Simulation summary

We ran r²SCAN+rVV10 on Cd3HgZn2Te6 (space group P3m1) and found that its E_form is -0.44 eV atom⁻¹.

When InGaSSe2 (space group Cc) is calculated with HISS, the calculated band-gap energy is 2.85 eV.

When MgMnCo2 (space group P4/mmm) ((001) plane strained biaxially by -0.75%) is calculated with HSE03 (remark: doubtful: it relaxed to a cell whose proportions differ from the given one's by over 8%), the atomic volume is 15.3 Å³ per atom.

When ZrW2O8 (space group P-3m1) is calculated with rVV10 (remark: doubtful: two programs disagree under rVV10), the hole effective mass (harmonic mean over directions) is 2.924 m0 and the c44 is -7.62 GPa.

When α-BaZrP2O8 (space group C2/m) is calculated with r²SCAN0, the calculated band-gap energy is 7.34 eV.

We ran optB88-vdW on Ni7Hg (space group Fm-3m) and found that its atomic volume is 12.1 Å³ per atom.

When CaLuS2 (space group R-3m) is calculated with OFR2, the E_form is -2.15 eV atom⁻¹.

We ran Stillinger-Weber (force field) on Cd4HgS5 (space group I-4m2) and found that its atomic volume is 24.9 Å³ per atom.

We ran DFT (r2SCAN) on Li2Sc2STe3 (space group C2) (remark: doubtful) and found that its hole effective mass (harmonic mean over directions) is 2.287 m0.

When VCuAl (space group I4mm) is calculated with DFT (r2SCAN), the ρ_ab (phonon-limited, 300 K) is 21.61 μΩ cm, the c-axis ρ_e-ph at 300 K is 49.07 μΩ cm, the e-ph coupling constant is 0.313 and the mean free path of electrons at 300 K is 5.622 nm.

When zinc-blende BP (space group F-43m) (-1.2% biaxial strain in the (111) plane) is calculated with r²SCAN+D3(BJ), the atomic volume is 11.3 Å³ per atom. Experimentally, unstrained BP (F-43m) has a volume of 11.68 Å³/atom (diffraction).

We ran DFT (PBEsol) on Zr2GeSnO8 (space group I-4) (remark: doubtful: the cell is unstable against strain in DFT) and found that its c11 is 221.7 GPa, its c12 is 331.9 GPa, its c13 is 120.8 GPa, its c33 is 311.2 GPa and its c44 is 6.88 GPa.

When Pb3SnSTe3 (space group R3m) is calculated with PBE0 (remark: doubtful: this method may have relaxed the cell to another structure than the given one), the calculated E_g (direct) is 1.491 eV.

We ran SOGGA on ecandrewsite (ZnTiO3) and found that its atomic volume is 10.2 Å³ per atom.

When K3Ag3P2 (space group R-3m) is calculated with DFT (PBEsol) (remark: doubtful), the static dielectric constant is 13.9.

When InGa3P3As (space group Amm2) is calculated with DFT (r2SCAN), the lowest zone-center optical phonon frequency (negative if imaginary) is 61.74 cm^-1.

We ran hybrid DFT (HSE06) on cubic MnZrF6 ((001) plane strained biaxially by +0.5%) and found that its lowest zone-center optical phonon frequency (negative if imaginary) is 37.72 cm^-1.

When Ta4Mo3Pt (space group Pmmm) is calculated with SCAN+rVV10, the E_form is -0.37 eV atom⁻¹.

We ran hybrid DFT (HSE06) on La2Mn2O3Te2 (space group I4/mmm) ((100) plane strained biaxially by -0.8%) (remark: without LO-TO splitting) and found that its highest optical phonon frequency at Γ is 445 cm^-1.

We ran rev-vdW-DF2 on TaV2N (space group C2/m) and found that its E_form is -0.85 eV atom⁻¹.

When CaRhSn (space group P4/nmm) is calculated with DFT (r2SCAN), the electronic DOS in a window of about ±0.2 eV centered on the Fermi energy is 0.628 states/eV per atom.

We ran DFT (PBEsol) on Sc6ZnHg2Al3 (space group Cmmm) and found that its longitudinal sound speed in the polycrystalline material is 4.777 km/s, its speed of sound (shear waves, polycrystal) is 2.512 km/s and its Debye temperature (elastic) is 311.0 K.

When YScCu (space group I4mm) is calculated with HSEsol, the incompressibility is 66 GPa.

When SrPb3Ga4O10 (space group P1) is calculated with GW (G0W0@r²SCAN), the calculated band-gap energy is 2.87 eV.